Formula, Space group, Case, Method, Remark, Calculated lowest direct band-gap energy E_dir [eV], experimental value
tetragonal tungsten trioxide, P4/nmm, -, DFT (LDA), -, 0.394, "WO3 (P21/c): smallest direct gap = 3.5 eV (direct optical gap, photoelectrochemical)"
YScInN3, Imm2, -, hybrid DFT (HSE06), -, 2.722, -
Tl3GeF7, P4/mbm, biaxially strained by +1.6% in the (001) plane, PBE0@PBE, -, 5.506, -
ordered Ga0.5Sc0.5N, P3m1, -, GW (G₀W₀@PBE), -, 3.113, -
SiO2 (silica), P6222, +4.5% [1-100] uniaxial strain, r2SCAN+D4, -, 6.289, "unstrained SiO2 (P42/mnm): optical gap = 8.75 eV (single crystal, 290 K, optical absorption threshold)"
KBiZr2O6, P4/mmm, -, HSE06@PBE, -, 4.114, -
CuAu-ordered GaP0.5As0.5, P-4m2, -, revTPSS, -, 1.197, "GaP0.5As0.5 (alloy, F-43m): smallest direct gap = 2.04 eV (polycrystal, 1e+17 carriers per cm³, 300 K, electroreflectance)"
LaAgOSe, I41md, on the lattice of GdAgOSe, DFT (PBEsol), -, 1.651, -
Ga3As2Sb, Cm, -, DFT (PBEsol), doubtful: the gap is so narrow that the bands may be crossed or inverted, 0.053, -
Hf2ZrO6, Immm, -, HSE06@PBE, -, 5.491, -
cubic potassium hexachlorotellurate, -, at a pressure of 4 GPa, B3LYP, -, 3.732, -
GeSi2N4, Pm, "+1.5% biaxial strain in the (100) plane, other dimensions held", DFT (PBEsol), -, 3.203, -